Xe (#229), at 1 GPa
functional: G0W0+BSE
median energy of optical transitions: 10.86 eV

FePdS2 (#187)
functional: r²SCAN
N(E) within ~0.2 eV of EF: 0.550 states/eV per atom
mean magnitude of the group velocity on the Fermi surface: 3.860 10⁵ m/s
spin polarization near EF: 29.29 %
max. atomic spin moment ms: 2.590 μB

PbI2 (#62)
functional: HSE06
calculated minimum direct band gap: 3.092 eV
hole eff. mass (directional harmonic avg.): 1.816 m₀
expt.: PbI2 (P-3m1): band gap 2.3 eV

β-V2O5 (#11), +3% uniaxial strain along [010]
functional: r2SCAN+D3(BJ)
lattice constant a: 6.209 Å
b: 3.655 Å
unit-cell parameter c: 6.900 Å
crystal density: 3.857 g/cc
average distance from each atom to its closest neighbor: 1.710 Å
smallest first-neighbour distance of oxygen: 1.576 Å
expt.: V2O5 (beta, monoclinic high-pressure polymorph, P21/m): a = 7.114 Å (powder, crystal structure data from earlier work, on the paper's own axes); unstrained V2O5 (orthorhombic, Pmmn): density 3.35 g/cm³

Ti2Co3Ni2Al3 (P4mm), at 4 GPa
functional: GGA-PBEsol
volume per atom: 11.7 Å3/atom

Sc3AuO6 (P-1)
functional: MACE-MPA-0 (machine-learned potential)
volume per atom: 11.9 Å3/atom

TaVIr2 (#107)
functional: LDA
N(E) within ~0.4 eV of EF: 0.951 states/eV per atom

Ru2CoAgAl6 (#38), at 20 GPa
functional: HSE06
N(E) within ~0.2 eV of EF: 0.253 states/eV per atom